Computed values

| Crystal | Symmetry | Theory | Volume per atom [Å3/atom] | lab value |
|---|---|---|---|---|
| Ba2LaNbO6 | I4/m | r2SCAN meta-GGA | 16 | Ba2LaNbO6 (C2/m): volume 15.61 Å³/atom (300 K, diffraction) |